Compound  Space group  System  Method  Remark  Result  experiment
B1 PbS  -  -  WC  -  heat of formation -0.65 eV/atom  formation enthalpy -100.4 kJ/mol, or -0.5203 eV/atom (298 K)
tetragonal RbLiS  P4/nmm, #129  -  r²SCAN  -  CBM effective mass 0.35 m₀  -
orthorhombic ordered KMgSb0.5P0.5  Imma, #74  -  DFT-LDA  doubtful  hole effective mass (harmonic mean over directions) 0.602 m₀  -
niningerite (MgS)  -  +2% biaxial strain parallel to (001), zero out-of-plane strain  PBE+D3(BJ)  -  CBM effective mass 0.34 m₀  -
L12 YIn3  -  -  DFT-LDA  -  softest optical mode frequency at q = 0 (negative if unstable) 96.79 cm^-1  -
orthorhombic AlGaNAs  Pmm2, #25  -  GGA-PBE  doubtful: it includes the strain energy of another functional's geometry  heat of formation -0.30 eV/atom  -
orthorhombic FeP2  Pnnm, #58  lattice fixed to that of RuP2  GGA-PBEsol  -  average distance from each atom to its closest neighbor 2.327 Å; average distance from the Fe site to its 6 nearest neighbors 2.331 Å  -
B1 LiF  -  under 6 GPa pressure  PW91  -  theoretical smallest direct gap 9.847 eV  LiF (Fm-3m) at ambient pressure: band gap 14.2 eV (bulk)
B2 VRu  Pm-3m, #221  -  r²SCAN  -  unit-cell parameter a 2.986 Å; density 9.481 g/cc; average distance from each atom to its closest neighbor 2.586 Å; d_min(Ru–first shell) 2.586 Å; longest Ru bond length in the first coordination shell 2.586 Å  a = 2.99 Å (diffraction)
TaVN2  P-6m2  -  optB86b-vdW  -  heat of formation -1.24 eV/atom  -
FeSi-type OsSi  P213  -  r2SCAN+rVV10  -  theoretical band gap 0.64 eV  band gap 0.34 eV (direct)
Ca3NSb  Pm-3m  on the lattice of Ca3NBi  r2SCAN+rVV10  -  CBM effective mass 0.21 m₀  -